Computed values

We ran r2SCAN on strontium nickel iridium oxide (Sr₂NiIrO₆) (P4/m) and found that its calculated density is 7.26 g/cm^3, its formation energy with respect to competing phases is 83 meV atom⁻¹, its cohesive energy (E_coh) is 5.09 eV/atom and its D(E_F) is 0.36 per eV per atom.
We ran r2SCAN on D019 Mn₃Ga and found that its formation energy from the elements is -0.2 eV/atom.
When intermetallic LiYSn (P-62m) is calculated with r2SCAN, the modulus of rigidity is 40 GPa and the modulus of elasticity is 96 GPa.
We ran r²SCAN+rVV10 on ScCr₂O₃Cl₃ (P2₁/m) (remark: the magnetic order is undecided) and found that its magnetic moment is 0.7 Bohr magnetons per atom.
We ran PBEsol on MnB2O4 (Pc) and found that its frontier d-electron bandwidth W is 1.35 eV, its magnitude of the largest tight-binding hopping matrix element of the frontier d bands is 0.200 eV and its spread in frontier d-orbital energies ε_d is 0.82 eV.
We ran HSE06 on Tl2IBr (R-3m) and found that its computed band gap is 2.6 eV.
When spinel MgSc₂S₄ is calculated with r2SCAN, the calculated density is 2.66 g/cm^3, the formation energy with respect to competing phases is -14 meV atom⁻¹ and the cohesive energy (E_coh) is 5.15 eV/atom.
We ran r²SCAN+U on lithium iron oxide (Li₅Fe₄O₉) (C2/m) and found that its maximum local magnetic moment is 3.97 Bohr magnetons, its magnetisation μ_0M is 0.00 T, its abs((N_↑ − N_↓)/(N_↑ + N_↓)) at E_F is 0.0 % and its FM stabilisation energy against the most favourable competing order is -38 meV per magnetic atom.
When K2Li2PbO4 (P-1) is calculated with r2SCAN (remark: the crystal is unstable), the ΔE for O₂ release is 1.68 eV per molecule.
When thallium lead selenide (Tl₂Pb₂Se₃) (R-3m) is calculated with r²SCAN+rVV10, the magnetic moment is 0.0 Bohr magnetons per atom.
When sodium bismuth oxide (NaBiO₂) (C2/c) (gap: HSE06, wavelength: 589, thickness: 500) is calculated with PBE with spin-orbit coupling, by independent particles and with the shift to HSE06's gap, where absorption reaches 1 per μm, the photon energy at which the absorption coefficient reaches 1 μm⁻¹ with spin-orbit coupling is 2.31 eV.
When Ti₃SiC₂ MAX phase is calculated with PBE, the modulus of rigidity is 140 GPa and the modulus of elasticity is 334 GPa. When it is measured, the shear modulus is 143.8 GPa (polycrystal, 298 K, resonant ultrasound spectroscopy) and the Young's modulus is 343 GPa (300 K, resonant ultrasound spectroscopy).